First-principles data

ZnTe (zinc telluride), -2.4% [110] uniaxial strain | SG4 | volume: 28 Å³ per atom [observed: unstrained ZnTe (F-43m): volume 28.22 Å³/atom (diffraction)]
Fe2Co2NiPt3 (space group Fmmm, No. 69) | DFT-PBEsol | net moment: 1.4 μB per atom
SrSnO3 (strontium stannate) (space group Cmcm, No. 63), +0.8% [100] uniaxial strain | rigid-ion Morse (force field) | energy relative to the unstrained cell: 0.710 meV/atom | uniaxial stress, positive in tension: 2.122 GPa
Ba2Cu2SSe2 (space group C2/m) | DFT-PBEsol (remark: doubtful) | hole mass (harmonic mean over directions): 0.538 m_e
Sn2GeSi9 (space group P3m1), +2.4% uniaxial strain along [0001], other dimensions held | LAK | density of states within about 0.4 eV of the Fermi level: 0.097 states/eV per atom | energy relative to the unstrained cell: 7.629 meV/atom | uniaxial stress, positive in tension: 4.329 GPa
Y2Se3 (yttrium(III) selenide) (space group C2/m, No. 12), (001) in-plane biaxial strain of +1.5% | DFT (r2SCAN) | energy relative to the unstrained cell: 3.668 meV/atom | mean in-plane stress, positive in tension: 1.324 GPa
CdSc2Se4 (space group P-42m, No. 111), in the unit cell of CdGa2Se4 | DFT (r2SCAN) (remark: without LO-TO splitting) | top optical phonon: 332 cm⁻¹
CrIr5 (space group Cmmm, No. 65) | hybrid DFT (HSE06) (remark: without LO-TO splitting) | top optical phonon: 267 cm⁻¹
MgRuAs (space group P-62m) | SCAN | density of states within about 0.2 eV of the Fermi level: 0.375 states/eV per atom
TiAg2Sb (space group P4/mmm, No. 123) | DFT-PBEsol | elastic Debye temperature: 284.9 K
Cu2Al2SeS3 (space group Pm, No. 6) | DFT-PBEsol | mean electronic relative permittivity: 5.097 | long-wavelength refractive index (mean over directions): 2.258
Mg2TiSe4 (space group Fd-3m, No. 227), at p = 1.5 GPa | HSE12 | volume: 23 Å³ per atom
CsKCaBrI3 (space group Imm2) | hybrid DFT (HSE06) | lowest optical phonon at the zone centre (negative if imaginary): -41.81 cm⁻¹
ZrSnO4 (space group I41/amd) | r²SCAN+D3(BJ) | volume: 13 Å³ per atom
A15 Mo3Ir, -2% [111] uniaxial strain | DFT (LDA) | calculated band gap: 0.0 eV [observed: unstrained Mo3Ir (Pm-3n): band gap 0 eV (a metal, no gap)]
Cd2PbSiPAs3 (space group P1) | DFT (r2SCAN) | energy of formation: -0.1 eV per atom
Cd3Sb2S4Te2 (space group R-3m, No. 166) | rVV10 | hole mass (harmonic mean over directions): 0.592 m_e | shear modulus (Hill average): 21.91 GPa | Young's modulus (Hill average): 56.75 GPa | elastic constant C11: 90.40 GPa | elastic constant C12: 35.37 GPa
Mg2SiS4 (space group I-42m, No. 121) | DFT (r2SCAN) (remark: without LO-TO splitting) | top optical phonon: 536 cm⁻¹
KNaIn2I3Br (space group Pm, No. 6) | DFT-PBEsol | volume: 38 Å³ per atom
Pb2SeTe (space group P4/nmm, No. 129) | HISS | calculated band gap: 0.9 eV [observed: PbSe0.5Te0.5 (alloy, Fm-3m): band gap 0.3 eV (300 K, optical gap)]
ZnHfO3 (space group R3c, No. 161), -0.75% [1-100] uniaxial strain | HISS | calculated band gap: 6.4 eV
CaGaAlS4 (space group P4/nbm), on the lattice of SrGaAlS4 | CAM-B3LYP | lowest optical phonon at the zone centre (negative if imaginary): 17.30 cm⁻¹
Mg5Sn3Se8 (space group R-3m, No. 166) | DFT-PBEsol (remark: doubtful: the gap is so narrow that the bands may be inverted) | hole mass (harmonic mean over directions): 0.520 m_e
chalcopyrite CuInSe2 (space group I-42d), at 4 GPa | PET-OMat-S (machine-learned potential) | volume: 24 Å³ per atom [observed: CuInSe2 (I-42d) at ambient pressure: volume 24.30 Å³/atom (293 K, diffraction)]